First-principles data

ordered In$_{0.25}$Ga$_{0.25}$Al$_{0.5}$P (No. 160) was studied in DFT (PBEsol), where its unit cell dimension a equals 3.933 Å, its c lattice constant equals 38.59 Å, its density ρ equals 3.491 g cm⁻³ and its avg. NN distance r$_{NN}$ equals 2.379 Å.

Within DFT (PBEsol), LuCu$_{2}$ (No. 227) is found to have a volume per atom of 15.5 Å3/atom.

CsLiZnO$_{2}$ (No. 119) was studied in r2SCAN meta-GGA, where its total (electronic + ionic) dielectric constant equals 12.9.

Within HSE03+SOC, LaCu$_{2}$Ag$_{3}$ (No. 191) (using the LaPt$_{2}$Ag$_{3}$ cell parameters) is found to have a theoretical E$_{g}$ of 0.00 eV.

A15 Mo$_{3}$Sn (No. 223) (-1.6% isotropic strain within the (110) plane) was studied in r2SCAN meta-GGA (remark: without LO-TO splitting), where its highest phonon wavenumber at q = 0 (without LO–TO splitting) equals 259 cm⁻¹.

Within HSE06 hybrid DFT, Na4TlI5 (Immm) is found to have a volume per atom of 36.6 Å3/atom.

ordered Ba$_{1.5}$Ca$_{2.5}$Cd (No. 1) was studied in MACE-MPA-0 (machine-learned potential), where its isotropic aggregate V$_{S}$ equals 1.665 km s⁻¹ and its θ$_{D}$ from elastic constants equals 157.8 K.

Within rVV10, ordered GeI$_{0.75}$Br$_{1.25}$ (No. 8) (remark: doubtful) is found to have a harmonic mean of the directional hole effective masses of 1.098 mₑ.

Within DFT (PBEsol), Nb$_{3}$Cu$_{2}$Al (No. 123) (remark: without LO-TO splitting) is found to have a highest phonon wavenumber at q = 0 (without LO–TO splitting) of 316 cm⁻¹.

CaZnO2 (P3121) was studied in HISS, where its elastic modulus C$_{13}$ equals 78.34 GPa, its elastic modulus C$_{33}$ equals 162.2 GPa, its elastic modulus C$_{44}$ equals 32.52 GPa, its isotropic Poisson ratio (VRH) equals 0.407, its longitudinal acoustic velocity (polycrystalline average) equals 5.975 km s⁻¹ and its isotropic aggregate V$_{S}$ equals 2.368 km s⁻¹.

TaInS$_{2}$ (No. 187) (uniaxial strain ε = +1.2% along [0001]) was studied in TPSS, where its theoretical E$_{g}$ equals 0.00 eV.

La$_{2}$AgSi$_{3}$ (No. 187) was studied in r2SCAN meta-GGA, where its ρ$_{ab}$ (phonon-limited, 300 K) equals 41.24 μΩ·cm, its phonon resistivity ρ$_{ph}$ parallel to c at T = 300 K equals 313.2 μΩ·cm and its electron mean free path at 300 K equals 3.331 nm.

Within DFT (PBEsol), kotulskite (PdTe) (No. 194) (+2.4% isotropic strain within the (10-10) plane) is found to have a lowest ω$_{opt}$(Γ) (< 0 if imaginary) of 73.65 cm⁻¹, an electron-phonon interaction constant lambda of 0.655 and an electron mean free path at 300 K of 5.059 nm. When unstrained PdTe (P63/mmc) is measured, the electron–phonon coupling constant is 0.7 (polycrystal, by McMillan's formula, McMillan formula from Tc and a Debye temperature of 200 K).

Within DFT-LDA, Sc$_{3}$As$_{2}$S (No. 71) is found to have a lowest ω$_{opt}$(Γ) (< 0 if imaginary) of 114.5 cm⁻¹.

MgAlGaSnAs4 (I-4) (at 4 GPa) was studied in PBEsol+D3(BJ), where its theoretical minimum direct band gap equals 1.176 eV.

Within r2SCAN meta-GGA, NiGeF$_{6}$ (No. 148) is found to have a modulus of rigidity (Hill average) of 41.21 GPa, an E$_{VRH}$ of 93.21 GPa, a highest spin moment of any atom of 1.781 μ_B, an isotropic Poisson ratio (VRH) of 0.131, a longitudinal acoustic velocity (polycrystalline average) of 4.670 km s⁻¹ and an isotropic aggregate V$_{S}$ of 3.043 km s⁻¹.

WRuSi$_{2}$ (No. 187) was studied in PET-OMAD-S (machine-learned potential), where its bulk modulus K equals 222 GPa.

Hf$_{2}$NbSe$_{2}$Te$_{4}$ (No. 156) (uniaxial strain ε = +1.5% along [11-20]) was studied in TM, where its average DOS within approximately ±0.2 eV of the Fermi level equals 0.406 states/eV per atom.

Within AM05, MnFeB2 (Amm2) (+3% biaxial strain in the (001) plane) is found to have a theoretical E$_{g}$ of 0.00 eV.

Within HSE06 hybrid DFT, Rb2MgCdAs2 (P-4m2) is found to have a theoretical E$_{g}$ of 1.16 eV.

Within Stillinger-Weber (force field), CdHg3Te4 (I-42m) (+6.75% shear strain between [001] and [110]) is found to have an E(ε) − E(0) of 9.067 meV per atom and a tangential stress of 1.270 GPa.

Within HSE06 hybrid DFT, InAl3N2P2 (P3m1) is found to have an isotropic aggregate V$_{S}$ of 3.957 km s⁻¹ and a θ$_{D}$ from elastic constants of 516.9 K.

NaTlFe$_{2}$O$_{4}$ (No. 5) was studied in mTASK, where its theoretical E$_{g}$ equals 2.61 eV.

Within HSEsol, WMoRh2 (Pmm2) is found to have an average DOS within approximately ±0.2 eV of the Fermi level of 0.599 states/eV per atom.